Computed values

* BaMgIn3 (I-4m2, No. 119): r2SCAN meta-GGA calculated E_g 0.00 eV
* RbLi2YCl6 (R-3): r2SCAN meta-GGA electronic band gap at the r2SCAN level without SOC 5.79 eV
* C2H2CdIN3S (Pbcn, No. 60): r²SCAN + spin-orbit coupling valence-band spin splitting 0.00 meV, spin-splitting parameter α of the valence band 0.00 eV Å, spin splitting Δ_CB 0.00 meV, k-linear conduction-band spin-splitting coefficient 0.00 eV Å
* La3SbN (P63/mmc, No. 194): r²SCAN+rVV10 magnetization 0.050 T, DOS spin polarization at E_F -32 %
* Ti4O3F9 (C2): r²SCAN+U average electron effective mass 2.40 mₑ
* Ag12Zn3In (P4/mmm, No. 123): r2SCAN meta-GGA ρ × λ (worst axis) 12.0 ×10⁻¹⁶ Ω m²
* KSr2F6 (Immm, No. 71): r2SCAN meta-GGA electron effective mass m_e* along the b direction 1.8 mₑ, electron mass parallel to the a-axis 6.0 mₑ
* LiPbLaSe3 (P21/m, No. 11): r²SCAN+rVV10 number of electrons in occupied 6s states per Pb atom 1.9, occupied Pb 6s band centre relative to the VBM -7.01 eV, number of electrons in occupied 6p states per Pb atom 1.6, number of electrons in occupied 5d states per La atom 1.8, number of electrons in occupied 4f states per La atom 0.2, occupied La 4f band centre relative to the VBM -1.37 eV
* ScMg6Zn6 (Immm, No. 71): r2SCAN meta-GGA electronic density of states at the Fermi level N(E_F) 0.26 per eV per atom
* Ni12Sn3Te (P4/mmm, No. 123), 119Sn Mössbauer spectrum: r2SCAN meta-GGA average isomer shift relative to CaSnO3 or SnO2 1.39 mm/s
* Li4FeNbTe2O12 (P1, No. 1): r²SCAN+U calculated E_g (with SOC) 2.39 eV
* Ti2I3Cl3 (Amm2, No. 38): r²SCAN+U+rVV10 magnetization M 0.00 μB/atom
* Sr2TcO3N (Cmcm, No. 63): r2SCAN meta-GGA electric field gradient V_zz at Sr -4.34 ×10²¹ V/m², η of the EFG at Sr 0.13, Sr quadrupolar coupling constant C_Q (absolute value) 32.0 MHz, highest-frequency Sr NQR line 5.32 MHz, electric field gradient V_zz at Tc -9.26 ×10²¹ V/m², η of the EFG at Tc 0.43
* Cu2GeSiAs4 (I-4, No. 82): r2SCAN meta-GGA average net Bader charge per Cu atom 0.23 e, average net Bader charge per Ge atom 0.46 e, average net Bader charge per Si atom 1.12 e, average net Bader charge per As atom -0.51 e
* La2Rh3PdSn2 (P3m1, No. 156): r2SCAN meta-GGA electric field gradient V_zz at Pd 4.71 ×10²¹ V/m², η of the EFG at Pd 0.00, Pd quadrupolar coupling constant C_Q (absolute value) 75.2 MHz, highest-frequency Pd NQR line 22.6 MHz
* La3Pt2Si4 (C2/m, No. 12): r2SCAN meta-GGA mean imaginary part of the interband dielectric function from 800 to 2500 nm 30
* WO(PO4) (C2/c, No. 15): r²SCAN+U average volume per atom 12.3 Å^3/atom; vs experiment: WO(PO4) (Pna21): volume = 13.67 Å³/atom (diffraction)
* Ca2Ru5B4 (Fmmm): r2SCAN meta-GGA logarithmic derivative of the magnetic moment with respect to volume 1.44, incompressibility K 168 GPa
* K3I2Br (Immm, No. 71): r²SCAN+rVV10 calculated minimum direct band gap with spin-orbit coupling 4.26 eV
* ZrCrSi (Pnma, No. 62): r2SCAN meta-GGA Cr quadrupolar coupling constant C_Q (absolute value) 4.53 MHz, highest-frequency Cr NQR line 2.30 MHz, electric field gradient V_zz at Si 0.55 ×10²¹ V/m², η of the EFG at Si 0.16
* Mg2AlCr3S8 (R-3m, No. 166): r2SCAN meta-GGA AFM–PM transition temperature T_N 94 K, mean-field transition temperature T_MF 169 K, Weiss constant θ 132 K, width of the magnon spectrum 48 meV, maximum magnon velocity 2.9 km s⁻¹
* TiMoGaC (P63mc, No. 186): r2SCAN meta-GGA Mo quadrupolar coupling constant C_Q (absolute value) 0.332 MHz, highest-frequency Mo NQR line 0.100 MHz, electric field gradient V_zz at Ga -14.1 ×10²¹ V/m², η of the EFG at Ga 0.00, Ga quadrupolar coupling constant C_Q (absolute value) 58.5 MHz, highest-frequency Ga NQR line 29.2 MHz
* La3Mg2Au3Al (Amm2, No. 38): r2SCAN meta-GGA L* 82, redness (a*) -1, CIELAB b* (+ yellow, − blue) 6, metric chroma C*_ab 6
* Ba2PoO5 (C2/c, No. 15): HSE06 hybrid DFT calculated E_g 2.73 eV